* LiBiI4 (space group Imma): HSE06@PBE calculated minimum direct band gap 2.651 eV
* tetragonal BaTiO$_{3}$ (space group P4mm): PBE calculated minimum direct band gap 2.344 eV [measured: smallest direct gap = 3.05 eV (298 K, optical absorption)]
* CaMgGe (space group F-43m), -3% biaxial strain in the (111) plane: PBE calculated minimum direct band gap 1.069 eV
* wurtzite BeTe (space group P6$_{3}$mc): GW (G0W0 from PBE) calculated minimum direct band gap 3.833 eV [measured: BeTe (zinc blende, F-43m): smallest direct gap = 4.1 eV (300 K, optical reflection)]
* ordered Ge$_{0.375}$Si$_{0.625}$ (space group Amm2), +1.5% biaxial strain in the (001) plane: PBEsol0 calculated minimum direct band gap 1.533 eV
* MgS (space group F$\bar{4}$3m): HSE06@PBE calculated minimum direct band gap 4.498 eV
* Li$_{2}$SiO$_{3}$ (space group Cmc2$_{1}$), -2.4% biaxial strain in the (001) plane: PBE0@PBE calculated minimum direct band gap 8.422 eV
* ordered Sn$_{0.5}$Ge$_{0.25}$Si$_{0.25}$O$_{2}$ (space group Cmmm), +2.4% uniaxial strain along [001], other dimensions held: GW (G0W0 from PBE) calculated minimum direct band gap 2.692 eV
* ordered Ge$_{0.5}$Si$_{0.5}$O$_{2}$ (space group I4$_{1}$md): r2SCAN calculated minimum direct band gap 3.384 eV
* wurtzite AlSb (space group P6$_{3}$mc), +3% shear strain between [11-20] and [0001]: GW (G0W0 from PBE) calculated minimum direct band gap 1.395 eV [measured: unstrained AlSb (F-43m): smallest direct gap = 2.3 eV]
* zinc-blende SiGe (space group F-43m): B3LYP calculated minimum direct band gap 3.099 eV
* CaMgOS (space group Pmmm): SCAN calculated minimum direct band gap 1.015 eV
* InP: PBEsol+D3 calculated minimum direct band gap 0.771 eV [measured: band gap = 1.34 eV (zincblende, 300 K, direct)]
* KBe$_{2}$BO$_{3}$F$_{2}$ (space group R32), -0.8% uniaxial strain along [11-20]: HSE06@PBE calculated minimum direct band gap 8.001 eV [measured: unstrained KBe2BO3F2 (R32): optical gap = 9.7 eV (7 K, lowest)]
* ZnSiN2 (space group R3m), at 9 GPa: GW (G0W0 from PBE) calculated minimum direct band gap 2.242 eV
* ordered CdS$_{0.5}$Se$_{0.5}$ (space group Pmn2$_{1}$), +2.4% shear strain between [100] and [010]: PBE0 calculated minimum direct band gap 2.409 eV
* ordered W$_{0.5}$Mo$_{0.5}$S$_{0.5}$Se$_{1.5}$, ultrathin sheet: RPBE+SOC calculated minimum direct band gap 1.393 eV
* cubic perovskite BaZrO$_{3}$, -2% biaxial strain in the (111) plane: optB88-vdW calculated minimum direct band gap 3.280 eV [measured: unstrained BaZrO3 (cubic perovskite, Pm-3m): smallest direct gap = 4.89 eV (UV-visible transmittance)]
* MgY2Te4 (space group P-6m2), -1% biaxial strain in the (0001) plane: HSE06@PBE calculated minimum direct band gap 1.878 eV
* GeSe, ultrathin sheet, +6% uniaxial strain along a shortest lattice vector: HSE06@PBE (remark: doubtful: the k-points may have missed a band edge, or a crossing of bands) calculated minimum direct band gap 1.321 eV
* ordered Mo$_{0.25}$W$_{0.75}$S$_{2}$ (space group Imm2): PBE+D3(BJ) calculated minimum direct band gap 1.516 eV [measured: Mo0.25W0.75S2 (alloy, P63/mmc): optical gap = 1.9 eV (1 layer, reflectance contrast at room temperature)]
* Li2O (space group Pn-3m): PBEsol calculated minimum direct band gap 3.163 eV
* Rb$_{2}$Y$_{2}$S$_{3}$O (space group Pm): MS2 calculated minimum direct band gap 2.659 eV
* In4P3As (space group Cm): SCAN calculated minimum direct band gap 0.444 eV
* ordered Mg$_{0.25}$Cd$_{0.25}$Zn$_{0.5}$Se (space group Pm): PBE calculated minimum direct band gap 1.115 eV
* hexagonal La2O3 (space group P-3m1), +3% biaxial strain in the (0001) plane, other dimensions held: PBE calculated minimum direct band gap 3.984 eV [measured: La2O3 (C-form, Ia-3): optical gap = 5.6 eV (film, onset of strong absorption, UV absorption edge)]
* ordered Sn$_{0.25}$Ge$_{0.5}$Si$_{0.25}$O$_{2}$ (space group Imm2): HSE06@PBE calculated minimum direct band gap 3.732 eV
* CsSr$_{2}$AsI$_{2}$ (space group P$\bar{6}$m2): PBEsol calculated minimum direct band gap 0.598 eV
* Sr$_{3}$WO$_{6}$ (space group R$\bar{3}$): HSE03 calculated minimum direct band gap 4.287 eV
* beta-Si$_{3}$N$_{4}$, -0.5% uniaxial strain along [0001]: r2SCAN calculated minimum direct band gap 5.218 eV [measured: unstrained Si3N4 (Fd-3m): band gap = 4.85 eV (powder, soft X-ray emission and absorption)]
* ordered In$_{0.25}$Ga$_{0.75}$As (space group P$\bar{4}$m2): GW (G0W0 from PBE) calculated minimum direct band gap 0.848 eV [measured: In0.25Ga0.75As (alloy, F-43m): band gap = 1.18 eV (film, strained on GaAs, optical measurement)]
* RuSi (space group F$\bar{4}$3m): GW (G0W0 from PBE) calculated minimum direct band gap 0.498 eV [measured: RuSi (P213): band gap = 0.26 eV (electrical transport)]